[PBEsol] monoclinic cadmium pyroniobate (Cd2Nb2O7) in C2/m: volume = 15.3 Å3/atom; vs lab value: Cd2Nb2O7 (Fd-3m): volume 12.67 Å³/atom (diffraction)
[HSE06] Ga3BP4 in Pmm2: volume = 17.8 Å3/atom
[PBEsol] tetragonal ordered W2.5Mo0.5Ni in P-4m2: volume = 14.4 Å3/atom
[PBEsol] trigonal Ca3 O9 Sc1 Ti2 in P-3m1: volume = 12.0 Å3/atom
[r²SCAN] orthorhombic Hf1 Ir2 Y1 in Immm: volume = 18.6 Å3/atom
[PET-OMat-S (machine-learned potential)] orthorhombic Fe1 Mo1 V2 in Pmma: volume = 13.3 Å3/atom
[r2SCAN+D3(BJ)] Ti2CF2 MXene: volume = 11.0 Å3/atom
[SevenNet-l3i5 (machine-learned potential)] hexagonal Ca1 P1 Pt1 in P63/mmc: volume = 20.3 Å3/atom